According to DFT (LDA), LiZr4In (Cmmm) has a computed band gap of 0.0 eV.
According to DFT (LDA), Pb2TcO4 (I4/mmm) has a formation energy from the elements of -1.5 eV per atom.
According to DFT-r2SCAN, CrN4NbTi2 (I-4m2) has a formation energy from the elements of -1.5 eV per atom.
According to DFT-r2SCAN, LiO3Ru (P21/c) (remark: doubtful) has a net magnetization of 0.2 Bohr magnetons per atom.
At the PET-OMAD-S (machine-learned potential) level, GaInN4Y2 (Cmmm) shows a bulk elastic modulus of 138 GPa.
At the DFT-HSE06 level, BrF2I3Rb2 (I4mm) shows a volume per atom of 36 A^3/atom.
According to WC, HfMnNiRh (F-43m) has a density of electronic states g(E) within roughly 0.2 eV on either side of the Fermi level of 0.828 states/eV per atom, an average Fermi velocity of 3.638 10⁵ m/s, a spin polarization near the Fermi level of -13.45 % and a maximum atom-resolved spin moment of 3.638 μ_B.
According to r2SCAN+D3(BJ), C20H14F4O4 (P-1) (at a pressure of 1 GPa) has a lowest Γ-point phonon frequency excluding acoustic modes (imaginary reported as negative) of 40.93 cm^-1.
At the DFT-HSE06 level, AgAuO4Sr2 (C2/m) shows a lattice parameter a of 7.248 Å, a unit cell dimension b of 9.563 Å, a unit cell dimension c of 3.632 Å, a mass per unit volume of 7.179 g/cm3, a nearest-neighbor distance averaged over all atoms of 2.159 Å and a β (conventional cell) of 91.56 degrees.
At the PET-MAD-S 1.6 (machine-learned potential) level, BiCd2PRb2 (P4mm) shows a volume per atom of 32 A^3/atom.
At the SevenNet-0+D3(BJ) (machine-learned potential) level, La3AuO6 (P2/m) shows a volume per atom of 15 A^3/atom.
At the TM level, OS2Sc2 (P4/nmm) (biaxially strained by +2.4% in the (001) plane) shows a volume per atom of 18 A^3/atom.
According to mBEEF, Co3Ir2Si5 (P4/mmm) has a density of electronic states g(E) within roughly 0.2 eV on either side of the Fermi level of 0.293 states/eV per atom, a spin polarization near the Fermi level of -7.72 % and a maximum atom-resolved spin moment of 0.884 μ_B.
According to DFT-HSE06, Fe2Ir7 (P-31m) (remark: not the ground state) has a computed band gap of 0.0 eV.
At the r2SCAN+SOC level, Hf3Nb3Pt2 (Pmm2) (lattice fixed to that of Ta3Nb3Pt2) shows a density of electronic states g(E) within roughly 0.2 eV on either side of the Fermi level of 0.555 states/eV per atom.
At the DFT-r2SCAN level, Ni3HgAlGa (Pmmm) (+1% biaxial strain in the (001) plane, other dimensions held) shows a nearest-neighbor distance averaged over all atoms of 2.516 Å, a min. Ga–1NN distance of 2.444 Å and a longest Ga–neighbour distance in the first coordination sphere of 2.526 Å.
According to DFT-r2SCAN, Ge2Si7Sn3 (P3m1) (biaxially strained by +1% in the (11-20) plane) has a volume per atom of 24 A^3/atom.
According to MS1, Se2Ti (P63mc) has a computed band gap of 0.0 eV. As measured, Se2Ti (1T, normal state (1x1x1), P-3m1) has a band gap of 0.07 eV (300 K, earlier equilibrium experiments).
At the SevenNet-0 (machine-learned potential) level, Co4FeNi2 (R3m) (biaxially strained by -1.5% in the (0001) plane) shows a volume per atom of 10 A^3/atom.
According to DFT-PBEsol, LaO6RuSr2 (P-1) (remark: doubtful: differences from other cells or methods may come from unequal k-meshes, smearings or other settings) has a maximum atom-resolved spin moment of 1.511 μ_B.
At the PET-OMat-S (machine-learned potential) level, Ru3Ti5 (P4/mmm) (biaxially strained by +1.6% in the (100) plane) shows a volume per atom of 15 A^3/atom.
At the DFT-HSE06 level, CaGa4O7 (C2/c) (+4.5% shear deformation between [100] and [010]) (remark: doubtful: the cell may not be fully relaxed) shows a computed minimum direct band gap of 4.433 eV.
At the DFT-HSE06 level, FTl (Cmcm) shows a computed band gap of 2.8 eV.
According to rSCAN, Au3Mn2 (I4/mmm) (biaxially strained by +3% in the (001) plane) has a volume per atom of 17 A^3/atom.
At the DFT-r2SCAN level, Al2IrMg4Pt (P-6m2) (at a pressure of 6 GPa) shows a lattice parameter a of 4.266 Å, a unit cell dimension c of 8.424 Å, a mass per unit volume of 6.735 g/cm3, a nearest-neighbor distance averaged over all atoms of 2.619 Å, a min. Al–1NN distance of 2.463 Å and a longest Al–neighbour distance in the first coordination sphere of 2.463 Å.
At the DFT-PBEsol level, GeHf3O (Cmcm) (ε = +2.4% along [100], all other strain components zero) shows a reflectance R at λ = 589 nm of 49.40 %, a refractive index at 589 nm of 3.075, an extinction coefficient at 589 nm of 2.775, a refractive index at 193 nm of 1.771 and an extinction coefficient at 193 nm of 1.947.
According to DFT-r2SCAN, LaCeCu2Sn2 (P-6m2) (remark: doubtful) has a formation energy from the elements of -0.6 eV per atom.
At the MACE-MPA-0 (machine-learned potential) level, Ta3B4 (Immm) (+2.4% biaxial strain in the (001) plane, other dimensions held) shows an energy relative to the unstrained structure of 28.61 meV per atom and a mean in-plane stress σ∥ (positive = tensile) of 17.32 GPa.
According to HSE06+D3(BJ), C2N2O6S2 (C2/c) (at a pressure of 1.5 GPa) has a lowest Γ-point phonon frequency excluding acoustic modes (imaginary reported as negative) of 58.80 cm^-1.
According to r2SCAN+D3(BJ), CH6BF4N3 (R3m) (at a pressure of 1 GPa) has an electron effective mass of 2.23 m₀.
According to SCAN+rVV10, AuO2SeTl5 (P4/mmm) has a density of electronic states g(E) within roughly 0.2 eV on either side of the Fermi level of 0.214 states/eV per atom.
According to DFT-PBEsol, Rb2CuNiCl6 (P-3m1) (+2% biaxial strain in the (0001) plane) (remark: doubtful) has an energy relative to the unstrained structure of 2.221 meV per atom and a mean in-plane stress σ∥ (positive = tensile) of 0.780 GPa.